| Compound | Symmetry | System | Functional | Remark | Calculated smallest direct gap [eV] | measured |
|---|---|---|---|---|---|---|
| GaTaO₄ | I4₁/amd, #141 | on the lattice of AlTaO4 | GLLB-SC | - | 6.378 | - |
| Ge3Si5 | P3m1 | - | r2SCAN+rVV10 | - | 0.875 | - |
| GeSi₂ | I4̄m2, #119 | +1% uniaxial strain along [001] | GLLB-SC | - | 1.071 | - |
| ScGa₂AlO₆ | R3, #146 | - | PBE | - | 3.903 | - |
| Zn₃InGaO₆ | R3m, #160 | +1.2% biaxial strain in the (0001) plane | PBEsol | - | 0.974 | - |
| zincblende SiGe | F4̄3m, #216 | - | HSEsol | - | 2.114 | - |
| Ag₂CO₃ | C2/m, #12 | at 7.5 GPa | HSE06@PBE | - | 1.933 | - |
| CdZn₄S₅ | R3m, #160 | - | PBEsol | - | 1.528 | CdZn4S5 (alloy, F-43m): band gap 3.25 eV (film, 190 nm, optical absorption) |
| KNaGeF6 | F-43m | - | PBEsol | - | 5.947 | - |
| B₄PSb₃ | Amm2, #38 | - | revTPSS | - | 0.461 | - |
| Ge₅Si | Imm2, #44 | +1.5% biaxial strain in the (001) plane, other dimensions held | r2SCAN | - | 0.571 | - |
| Na₂HfMoO₆ | R3, #146 | +0.5% uniaxial strain along [1-100] | PBEsol | - | 1.812 | - |
| AlLuO₃ | P3m1, #156 | - | LDA | - | 2.722 | - |
| Ga₃NPAs | Cm, #8 | -1% biaxial strain in the (001) plane | LAK | - | 0.487 | - |
| AlGaO₃ | R3c, #161 | -1% biaxial strain in the (11-20) plane | HSE06@PBE | - | 5.881 | AlGaO3 (alloy, R-3c): band gap 6.45 eV (film, XPS energy-loss onset) |
| InB₇N₈ | Amm2, #38 | - | PBE0@PBE | - | 3.075 | - |
| In5AlN6 | Cm | at 10 GPa | HSE06@PBE | - | 1.351 | - |
| Ge₂BiSb₃Te₈ | Pm, #6 | -2% biaxial strain in the (001) plane | PBE0@PBE | doubtful: the step to a band edge, which was taken from another method's bands, may not hold here | 0.967 | - |
| Si₂GeO₆ | C222, #21 | +3% biaxial strain in the (001) plane, other dimensions held | HSE06@PBE | - | 6.051 | - |
| KBiF6 | P42/mcm | at 4 GPa | HSE06@PBE | - | 5.276 | - |
| calcite CaCO₃ | R3̄c, #167 | - | HSE06@PBE | - | 7.344 | - |
| Ge3Si | P-4m2 | -2% biaxial strain in the (100) plane | PBEsol | doubtful: the gap is so narrow that the bands may be crossed or inverted | 0.205 | - |
| paraelectric CsH₂PO₄ | - | - | revPBE+D3(BJ) | - | 5.500 | - |
| AlB₅N₆ | Amm2, #38 | - | PBE+D3 | - | 2.949 | - |
| GeSiO₄ | P6₃, #173 | - | HSE06@PBE | - | 6.366 | - |
| Zr₃Si₃N₈ | P6̄, #174 | - | optB88-vdW | - | 2.167 | - |
| Sr2CaTi3O9 | Cmmm | +2% uniaxial strain along [010] | LDA | - | 2.102 | - |
| 2H delafossite CuAlO₂ | - | - | HSE06 | - | 4.066 | - |
| Ga₂SbAsSe₃Te₃ | - | nanosheet | PBE | - | 0.659 | - |
| InGaN₂ | P3m1, #156 | at 6 GPa | PBEsol | - | 0.427 | In0.5Ga0.5N (alloy, wurtzite, P63mc): band gap 1.75 eV (film, 295 K, optical absorption) |
| Cs₂PtCl₆ | Fm3̄m, #225 | - | GW (G₀W₀@PBE) | - | 4.487 | optical gap 2.16 eV (powder) |
| In₄Se₃S | P3m1, #156 | -2.4% biaxial strain in the (0001) plane | PBE0@PBE | - | 2.148 | - |